Simulation summary

Al3Fe6Si2V (Cmmm, orthorhombic), +0.8% uniaxial strain along [001]
functional: DFT-r2SCAN
V/N: 11.0 Å3/atom

CdGa4P4S (R3m, rhombohedral)
functional: DFT-HSE06
calculated smallest direct gap: 2.388 eV
hole effective mass (harmonic mean over directions): 0.277 m0

AgSn2SrZn (I-4m2, tetragonal)
functional: DFT-HSE06
remark: doubtful: it includes the strain energy of another functional's geometry
heat of formation: -0.38 eV/atom

InS2Sc (P63/mmc, hexagonal)
functional: DFT-HSE06
conduction-band effective mass: 0.40 m0

BaCuP (P-6m2, hexagonal)
functional: DFT-r2SCAN
calculated smallest direct gap: 0.876 eV

As2BiSc3 (P-3m1, trigonal)
functional: rMS-RPBEl
N(E) within ~0.2 eV of EF: 0.291 states/eV per atom

C40 CrSi2 (P6222, hexagonal), -3% biaxial strain in the (0001) plane
functional: DD-r2SCANH
calculated band gap: 0.94 eV
lab value: unstrained CrSi2 (P6222): band gap 0.35 eV

AlAs5Ga2In2 (Imm2, orthorhombic)
functional: AM05
calculated band gap: 0.28 eV

Sb3Se2 (R-3m, rhombohedral), -2.4% biaxial strain in the (0001) plane
functional: DFT-r2SCAN
V/N: 28.0 Å3/atom

Au2CdSn (Fm-3m, cubic)
functional: PET-OMat-S (machine-learned potential)
isotropic shear modulus μ (Hill approximation): 1.31 GPa
polycrystalline Young's modulus (Hill): 3.92 GPa
single-crystal elastic constant C11: 68.92 GPa
single-crystal elastic constant C12: 68.56 GPa
single-crystal elastic constant C44: 3.57 GPa
Poisson's ratio (Voigt–Reuss–Hill average): 0.490

Ge2PbSn (Pmc21, orthorhombic), -0.8% biaxial strain in the (001) plane
functional: DFT-HSE06
V/N: 29.8 Å3/atom

YZrF6 (Fm-3m)
functional: DFT-r2SCAN
remark: without LO-TO splitting
highest phonon wavenumber at q = 0 (without LO–TO splitting): 530 cm-1